r2SCAN+rVV10 predicts that ThLa2SiTe3 [P2_12_12_1, orthorhombic] has a volume of 30 Å³ per atom. r2SCAN+rVV10 predicts that Pd4Li2GeSi [P2_1/m, monoclinic] has a volume of 13 Å³ per atom. DFT (r2SCAN) gives AlCd2AgO4 [I-4, tetragonal] a volume of 14 Å³ per atom. r2SCAN+rVV10 gives HgZnBeTe3 [C2221] a volume of 28 Å³ per atom. r2SCAN+rVV10 predicts that stannite-type CZTS has a volume of 20 Å³ per atom. Experiment gives Cu2ZnSnS4 (I-4) a volume of 20.02 Å³/atom (293 K, diffraction). r2SCAN+rVV10 predicts that terbium pyrogermanate [P1, triclinic] has a volume of 13 Å³ per atom. Experimentally, Tb2Ge2O7 (P41212) has a volume of 13.32 Å³/atom (diffraction). DFT (r2SCAN) predicts that barium tetragermanate [Pnc2, orthorhombic] has a volume of 14 Å³ per atom. In the lab, BaGe4O9 (P3) shows a volume of 13.17 Å³/atom (diffraction). r2SCAN+rVV10 gives Mo3Sb6As [I4/mmm] a volume of 21 Å³ per atom.